Compound  Space group  System  Functional  Result  experimental value
bismuth niobate  No. 10  lattice parameters set to BiVO4 values  PBEsol  computed direct gap E_g,dir 0.972 eV  BiNbO4 (P-1): optical gap 3.36 eV (at an unstated temperature, by diffuse reflectance, on a polycrystal)
alpha-cristobalite silica  No. 92  -  PBE0  computed band-gap energy 8.1 eV  SiO2 (phase not stated): band gap 9.0 eV (indirect)